Computed values

According to PET-OMAD-S (machine-learned potential), SrMgSn$_{2}$Se$_{4}$ (Cmmm, no. 65) has an average volume per atom of 25.6 Å^3/atom.

At the DFT (PBEsol) level, Pt2FePd (Imm2) shows an average volume per atom of 14.4 Å^3/atom.

At the DFT (PBEsol) level, Sr$_{2}$MgCl$_{6}$ (C2/m, no. 12) shows an average volume per atom of 24.6 Å^3/atom.

According to HSE06 hybrid DFT, PtSn (Pm$\bar{3}$m, no. 221) has an average volume per atom of 18.5 Å^3/atom. In experiments on PtSn (P63/mmc), the volume is 19.91 Å³/atom (diffraction).

At the rev-vdW-DF2 level, C$_{5}$N$_{4}$ (R3c, no. 161) shows an average volume per atom of 14.0 Å^3/atom.

According to GFN1-xTB (tight binding), Pb$_{7}$Se$_{3}$Te$_{4}$ (R$\bar{3}$m, no. 166) (R$\bar{3}$m-type order, 14% pairs of dissimilar atoms) has an average volume per atom of 28.3 Å^3/atom.

According to DFT (PBEsol), L12 Ni$_{3}$Sn ([001] axis strained uniaxially by -1.2%) has an average volume per atom of 12.4 Å^3/atom. In experiments on unstrained Ni3Sn (Pm-3m), the volume is 13.03 Å³/atom (diffraction).

At the r2SCAN meta-GGA level, Ba3Sc2Bi4 (C2/m) (+1.5% biaxial strain in the (100) plane) shows an average volume per atom of 40.4 Å^3/atom.

At the CHGNet 0.3.0 (machine-learned potential) level, BaHfSb$_{2}$O$_{8}$ (P$\bar{3}$m1, no. 164) shows an average volume per atom of 18.6 Å^3/atom.

According to r2SCAN meta-GGA, Co7Ge3Si (P-6m2) (remark: doubtful) has an average volume per atom of 11.9 Å^3/atom.

At the DFT (PBEsol) level, PbZnS$_{2}$ (P4/mmm, no. 123) shows an average volume per atom of 21.1 Å^3/atom.

According to DFT (PBEsol), AuCo$_{4}$NiSn$_{2}$ (Amm2, no. 38) has an average volume per atom of 13.3 Å^3/atom.

At the PET-OMAD-S+D3(BJ) (machine-learned potential) level, C$_{16}$H$_{10}$HgN$_{4}$S$_{4}$ (C2, no. 5) (-1.6% equibiaxial strain in (001)) shows an average volume per atom of 11.2 Å^3/atom. Experiment gives unstrained C16H10HgN4S4 (C2) a volume of 12.51 Å³/atom (105 K, diffraction).

According to PET-OMat-S (machine-learned potential), zinc blende SiGe ([001] axis strained uniaxially by +1%) has an average volume per atom of 22.1 Å^3/atom.

According to r2SCAN meta-GGA, Ag$_{3}$In$_{4}$ (C2/m, no. 12) has an average volume per atom of 23.4 Å^3/atom.

At the SevenNet-l3i5 (machine-learned potential) level, Hf$_{2}$VAl (P4/mmm, no. 123) shows an average volume per atom of 18.1 Å^3/atom.

At the MACE-MPA-0 (machine-learned potential) level, LiCoN (Pmn2$_{1}$, no. 31) shows an average volume per atom of 9.8 Å^3/atom.

At the DFT (PBEsol) level, Nb$_{4}$Ni$_{3}$ (P6/mmm, no. 191) shows an average volume per atom of 14.3 Å^3/atom.

According to r2SCAN+D3(BJ), Hf4SnS7Se3 (P3m1) (+1.6% uniaxial strain along [11-20]) has an average volume per atom of 23.5 Å^3/atom.

According to HSE06 hybrid DFT, NiAs-type MgTe (P6$_{3}$/mmc, no. 194) ([1$\bar{1}$00] axis strained uniaxially by +1%) has an average volume per atom of 26.1 Å^3/atom. Experimentally, unstrained MgTe (P63mc) has a volume of 33.00 Å³/atom (diffraction).

According to DFT (PBEsol), HfCoNiSi$_{3}$ (R3m, no. 160) (+1.5% equibiaxial strain in (0001)) has an average volume per atom of 14.6 Å^3/atom.

According to DFT (PBEsol), CdHfF$_{6}$ (P4/mmm, no. 123) (-0.75% equibiaxial strain in (001)) has an average volume per atom of 19.4 Å^3/atom.

At the GAM level, In$_{4}$AlP$_{4}$Sb (Imm2, no. 44) shows an average volume per atom of 27.0 Å^3/atom.

According to HSE06 hybrid DFT, GeCu2O4 (C2/c) (-0.5% biaxial strain in the (110) plane) has an average volume per atom of 10.9 Å^3/atom.